Calculated properties

At the WC level, rhombohedral aluminum carbide (R-3m) (+1.2% biaxial strain in the (11-20) plane) shows a calculated energy gap of 1.15 eV. In the lab, unstrained Al4C3 (R-3m) shows a band gap of 2.3 eV (single crystal, optical absorption). At the PBE0 level, BaSrZrSnO6 (F-43m) shows a calculated energy gap of 6.44 eV. At the PBE0@PBE level, Ga2AlN3 (P3m1) (+1.6% uniaxial strain along [0001]) shows a calculated energy gap of 4.15 eV. As measured, Ga2AlN3 (alloy, P63mc) has a band gap of 4.09 eV (film, photoluminescence peak). According to GLLB-SC, SnNCl (P3m1) (-3% uniaxial strain along [1-100]) has a calculated energy gap of 2.32 eV.